DFT-PBE predicts that CeFe2B6 in #71 has a formation energy from the elements of -0.56 eV per atom. DFT-r2SCAN gives WRe2C in P-6m2 an atomic volume of 12.7 A^3/atom. r2SCAN+U predicts that FeGaIrO6 in #65 has a maximum local moment m_max of 3.86 Bohr magnetons, a magnitude of the spin polarization at the Fermi level of 76 % and an energy of the lowest non-ferromagnetic order relative to the ferromagnetic state of 18 meV per magnetic atom. DFT-r2SCAN predicts that Cu4Al in #198 has an atomic volume of 12.2 A^3/atom. DFT-HSE06 gives CuAuI2 in Ibam a theoretical direct band gap of 2.55 eV. r2SCAN+rVV10 predicts that SrPb2Cl6 in #143 has a magnetic moment per atom of 0.00 Bohr magnetons per atom. r2SCAN+rVV10 predicts that HfSeS in #156 has an atomic volume of 23.8 A^3/atom. the learned potential PET-MAD, at its own relaxed structure and not DFT's gives AlSbTe3 in #160 an equilibrium volume predicted by a machine-learned interatomic potential of 34.22 A^3/atom, a MLFF-predicted E_form after MLFF relaxation of -0.311 eV per atom and a formation energy with respect to competing phases, with relaxations and energies from the same ML interatomic potential of 54 meV/atom. DFT-r2SCAN predicts that manganese(II) orthosilicate (Mn2SiO4) in #111 has a maximum local moment m_max of 3.97 Bohr magnetons, a magnetization of 0.00 T and an energy of the lowest non-ferromagnetic order relative to the ferromagnetic state of -113 meV per magnetic atom. Measurements on Mn2SiO4 (orthorhombic, Pnma) find an ordered moment of 5 μB (for Mn, 4.2 K). DFT-r2SCAN gives Ag2ICl in R32 a formation energy from the elements of -0.39 eV per atom. r2SCAN+U predicts that Sr2CoFeO6 in #139 has a theoretical VBM–CBM gap of 0.00 eV. DFT-PBE predicts that CaMgNiSn in F-43m has a formation energy from the elements of -0.19 eV per atom. r2SCAN+U predicts that MnTiO4 in #12 has a theoretical direct band gap of 2.24 eV. DFT-PBE predicts that Sr5In3 in #140 has a density of 4.06 g/cm3, a ΔE vs. competing phases of 9 meV/atom, an atomisation energy per atom of 2.23 eV per atom and a total DOS at the Fermi energy of 0.97 per eV per atom. DFT-HSE06 gives YbCrSb in #129 a Heyd–Scuseria–Ernzerhof (HSE06) energy gap Eg of 0.00 eV. r2SCAN0 predicts that NaCaLuF6 in #143 has a formation energy from the elements of -4.15 eV per atom. DFT-r2SCAN gives La3BN4 in R-3c an ε_elec from r2SCAN of 7.57. DFT-HSE06 predicts that Cs2SbF5 in #63 has a theoretical direct band gap of 6.32 eV. r2SCAN+rVV10 predicts that MnSb2Se4 in #12 has a theoretical direct band gap of 1.16 eV. DFT-PBE predicts that Gd2In in #194 has a density of 8.13 g/cm3, a ΔE vs. competing phases of -13 meV/atom, an atomisation energy per atom of 3.62 eV per atom and a total DOS at the Fermi energy of 0.93 per eV per atom. DFT-r2SCAN gives Mg2VPt3 in #123 a ΔE vs. competing phases of 28 meV/atom. DFT-r2SCAN gives Pt2Al3 in #164 a formation energy from the elements of -1.08 eV per atom. Measurements on Pt2Al3 (P-3m1) find a formation enthalpy of -475 kJ/mol, or -0.9846 eV/atom (quoted from the de Boer and Pretorius compilations). DFT-HSE06 gives barium selenite (BaSeO3) in #225 a theoretical VBM–CBM gap of 5.30 eV. r2SCAN+rVV10 predicts that CsZnFeSe3 in Ama2 has a magnetic moment per atom of 0.00 Bohr magnetons per atom.